We ran PET-MAD-S 1.6 (machine-learned potential) on h-ScN (P63/mmc) (-2% uniaxial strain along [0001]) and found that its volume is 13.2 Å^3/atom. Measurements on unstrained ScN (Fm-3m) find a volume of 11.46 Å³/atom (diffraction).

When ordered W0.75Mo0.25O3 (Pmm2, orthorhombic) is calculated with PET-OMat-S (machine-learned potential), the volume is 14.3 Å^3/atom.

When Pt3NiAl4 (R3, rhombohedral) is calculated with PET-OMAD-S (machine-learned potential), the volume is 13.9 Å^3/atom.

We ran PET-OMAD-S (machine-learned potential) on ordered Sn0.25Ge0.375Si0.375 (P3m1, trigonal) (external pressure of 2 GPa) and found that its volume is 23.6 Å^3/atom.

We ran DFT-PBE on InGaPSb (Cm, monoclinic) and found that its volume is 28.4 Å^3/atom.

When Ge2Sc2SeTe4 (Cm, monoclinic) is calculated with DFT (LDA), the volume is 26.5 Å^3/atom.

We ran PBE+D3(BJ) on CdZn3S2Te2 (Amm2, orthorhombic) (ordered, space group Ima2) and found that its volume is 25.3 Å^3/atom.

We ran DFT-PBEsol on 8H-ZnS (P63mc) (-1% biaxial strain in the (0001) plane) and found that its volume is 19.0 Å^3/atom. As measured, unstrained ZnS (8-layer polytype, P63mc) has a volume of 19.71 Å³/atom (diffraction).

When cuprite (Cu2O) is calculated with DFT-PBE, the volume is 13.2 Å^3/atom. Experiment gives it a volume of 12.96 Å³/atom (diffraction).

We ran DFT-PBEsol on Ba2ZnBi2 (Ibam, orthorhombic) and found that its volume is 36.4 Å^3/atom. As measured, it has a volume of 36.96 Å³/atom (200 K, diffraction).

When GePb4C (P3m1) is calculated with vdW-DF-cx, the volume is 27.4 Å^3/atom.

We ran PET-OMat-S (machine-learned potential) on Na2S (Pnma, orthorhombic) and found that its volume is 21.8 Å^3/atom. Measurements on Na2S (Fm-3m) find a volume of 23.39 Å³/atom (diffraction).

When KScAg4O4 (I-4m2, tetragonal) (external pressure of 5 GPa) is calculated with DFT (r2SCAN), the volume is 14.5 Å^3/atom.

We ran rev-vdW-DF2 on SiS2-type BeCl2 and found that its volume is 21.9 Å^3/atom. Experiment gives it a volume of 22.58 Å³/atom (diffraction).

When Ti3VB4 (Pm, monoclinic) (+3% equibiaxial strain in (001)) is calculated with PET-MAD-S 1.6 (machine-learned potential), the volume is 10.7 Å^3/atom.

When zircon-type ZrSiO4 (+1.5% equibiaxial strain in (100)) is calculated with PET-OMAD-S+D3(BJ) (machine-learned potential), the volume is 11.0 Å^3/atom. Measurements on unstrained ZrSiO4 (I41/amd) find a volume of 10.95 Å³/atom (diffraction).

When cubic SrTiO3 (+1% equibiaxial strain in (001)) is calculated with DFT-PBE, the volume is 12.4 Å^3/atom. Experiment gives unstrained SrTiO3 (Pm-3m) a volume of 11.91 Å³/atom (diffraction).

We ran DFT-PBEsol on Co3In2Te2 (R-3m) (no spin) and found that its volume is 18.1 Å^3/atom.

When Cu6SeS5 (Cm) (-1.6% biaxial strain in the (010) plane) is calculated with DFT-PBEsol, the volume is 16.3 Å^3/atom.

We ran CHGNet 0.3.0 (machine-learned potential) on Cs4Ge3S3 (Fmm2, orthorhombic) (external pressure of 1.5 GPa) and found that its volume is 32.9 Å^3/atom.

We ran PET-OMat-S+D3(BJ) (machine-learned potential) on gamma-Si3N4 (Fd-3m, cubic) (+2.4% equibiaxial strain in (001)) and found that its volume is 8.5 Å^3/atom. In the lab, unstrained Si3N4 (P63/m) shows a volume of 10.39 Å³/atom (150 K, diffraction).

We ran EAM (force field) on CoNi2Cu (P2/m) (-3.6% biaxial strain in the (010) plane) and found that its volume is 10.7 Å^3/atom.

We ran DFT-PBEsol on Cu6InAuS4 (R-3, rhombohedral) (-0.5% equibiaxial strain in (10-10)) (remark: doubtful: the cells may differ in a second way, such as a distortion that only some of them made, so their differences needn't come from the stated change) and found that its volume is 16.0 Å^3/atom.

We ran MACE-MPA-0 (machine-learned potential) on CaMgPt6O8 (Pm-3) and found that its volume is 12.3 Å^3/atom.

When MoSSe (P3m1, trigonal) is calculated with GFN1-xTB (tight binding) (remark: doubtful: it relaxed to a cell whose proportions differ from the given one's by over 8%), the volume is 19.0 Å^3/atom.

We ran SevenNet-l3i5+D3(BJ) (machine-learned potential) on LaH2F (P6/mmm) (-1% uniaxial strain along [11-20]) and found that its volume is 16.4 Å^3/atom.

We ran DFT-PBE on WC-type NbN (P-6m2) and found that its volume is 10.9 Å^3/atom. As measured, it has a volume of 10.44 Å³/atom (diffraction).

We ran MACE-MPA-0 (machine-learned potential) on Ti4In2CN (P-3m1, trigonal) and found that its volume is 14.9 Å^3/atom.

We ran DFT-PBEsol on Na2CoNiO4 (P-3m1, trigonal) (+0.8% equibiaxial strain in (0001)) and found that its volume is 9.7 Å^3/atom.

When LuNiFeO4 (R3m) is calculated with PET-OMat-S (machine-learned potential), the volume is 12.3 Å^3/atom.

When Ge3SeTe2 (C2/m) is calculated with PET-OMat-S (machine-learned potential), the volume is 25.6 Å^3/atom.

When TiNbRu4Al2 (P4/mmm) is calculated with DFT-PBE, the volume is 14.5 Å^3/atom.